First-principles data

Na3PO4 [P-43n]
functional: r2SCAN
volume: 12.8 A^3/atom

Tl2Pb2Te3 [R-3m, #166]
functional: r2SCAN+rVV10
volume: 34.4 A^3/atom

Ga2ZrSe4 [R3m, #160]
functional: HSE06
volume: 27.9 A^3/atom

GaAsO4 [I-4]
functional: HSE06
volume: 16.8 A^3/atom
experiment: GaAsO4 (P3121): volume 13.61 Å³/atom (173 K, diffraction)

KTh2O2 [I4/mmm]
functional: r2SCAN+rVV10
volume: 30.6 A^3/atom

Ba4Cu3O6F2 [I4/mmm, #139]
functional: r2SCAN+U
volume: 16.1 A^3/atom

TmCuO2 [P2/c]
functional: r2SCAN
volume: 13.8 A^3/atom

BaZr4N5 [C2/m, #12]
functional: r2SCAN
volume: 14.7 A^3/atom

Li12SiCl16 [I-43m]
functional: r2SCAN
volume: 18.8 A^3/atom

Ba3Lu3H2O6F [C2, #5]
functional: r2SCAN
volume: 15.8 A^3/atom

CsKMg2F6 [Cmcm, #63]
functional: r2SCAN+rVV10
volume: 14.1 A^3/atom

Y3Al3Ti2O12 [Ia-3d]
functional: r2SCAN
volume: 11.5 A^3/atom

La4Pt9Ga24 [C2/m, #12]
functional: r2SCAN
volume: 17.8 A^3/atom

Ni5Be4Si2 [Immm, #71]
functional: LDA
volume: 9.5 A^3/atom

Li2SrCdAs2 [P-3m1]
functional: r2SCAN+rVV10
volume: 20.3 A^3/atom

Ho4HgS2 [Cmcm, #63]
functional: r2SCAN
volume: 24.0 A^3/atom

Pd5Hg [Cm]
functional: r2SCAN
volume: 15.8 A^3/atom

Ca7LaCr7SiO32 [I222, #23]
functional: r2SCAN+U
volume: 13.8 A^3/atom

Si35C37 [P-42m, #111]
functional: HSE06
volume: 10.1 A^3/atom

La2SbN [P4/nmm]
functional: r2SCAN+rVV10
volume: 26.8 A^3/atom

CdFe16Ge7O32 [Cm, #8]
functional: r2SCAN+U
volume: 10.9 A^3/atom

Sr2La2Bi3 [R-3m, #166]
functional: r2SCAN+rVV10
volume: 41.0 A^3/atom

Li6Nb5WOF35 [P1, #1]
functional: optB86b-vdW
volume: 12.2 A^3/atom

Ba2SiTe2S2 [P21/m]
functional: r2SCAN+rVV10
volume: 31.4 A^3/atom